When Al2 Ga1 N4 Sc1 (space group Cm, #8) is calculated with r²SCAN, the m_h* (harmonic average over directions) is 0.667 m_0, the highest Γ-point phonon frequency of the simulation cell is 734.2 cm⁻¹ and the mixing energy relative to GaAl3N4 and GaSc3N4 in the C2/m structure is 51.14 meV/atom.
As measured, unstrained O4 Pb3 (phase not stated) has a refractive index of 2.42 (powder, at 589 nm, pigment). When O4 Pb3 (space group Pbam, #55) (uniaxial strain ε = +4.5% along [010]) is calculated with r²SCAN, the lowest zone-centre optic mode frequency (negative when imaginary) is 29.84 cm⁻¹, the mean electronic dielectric constant ε_∞ is 5.820 and the long-wavelength index of refraction (isotropic average) is 2.413.
When Au1 C2 N3 (space group Cmcm, #63) is calculated with PET-OMAD-S+D3(BJ) (machine-learned potential), the mean atomic volume is 13.0 Å³/atom.
We ran r²SCAN+D3(BJ) on C2 Cs1 Cu1 (space group P4_2/mmc, #131) and found that its total (electronic + ionic) dielectric constant is 6.8.
We ran PBEsol on Li3 Se2 Te2 V1 (space group Cmm2, #35) and found that its mean atomic volume is 30.7 Å³/atom.
When Ag1 Ru2 W1 (space group Cmcm, #63) is calculated with PBEsol, the bulk modulus K is 259 GPa.
When ScAsO4 (space group Cmmm) is calculated with r²SCAN, the mass density is 4.822 g/cm³, the average nearest-neighbor distance ⟨d_NN⟩ is 1.866 Å, the lattice parameter a is 6.373 Å, the length of lattice vector b is 6.733 Å, the unit-cell parameter c is 2.951 Å and the average distance from the As site to its 6 nearest neighbors is 1.865 Å.
When Ag3Sn (space group Pm-3m) is calculated with mBEEF, the DOS near E_F (about ±0.4 eV) is 0.317 states/eV per atom.
Experiment gives ScSbNi2O6 (R3) a highest zone-centre phonon of 723 cm⁻¹ (polycrystal, unpolarised Raman). We ran r²SCAN on ScSbNi2O6 (space group R3) (remark: not the ground state; without LO-TO splitting) and found that its maximum zone-center phonon frequency (no LO-TO splitting) is 704 cm⁻¹.
When Co1 Ga5 La1 (space group P4/mmm, #123) is calculated with r²SCAN, the lattice parameter a is 4.303 Å, the unit-cell parameter c is 6.987 Å, the mass density is 7.015 g/cm³ and the average nearest-neighbor distance ⟨d_NN⟩ is 2.651 Å.
In the lab, Mg1 O2 Zn1 (alloy, P63mc) shows a band gap of 4.5 eV (film). When Mg1 O2 Zn1 (space group P-3m1, #164) (uniaxial strain ε = +0.5% along [0001]) is calculated with HSE06, the calculated E_g^dir is 3.693 eV.
We ran MVS on Bi2 O2 S1 (space group P-3m1, #164) and found that its calculated band-gap energy is 1.99 eV.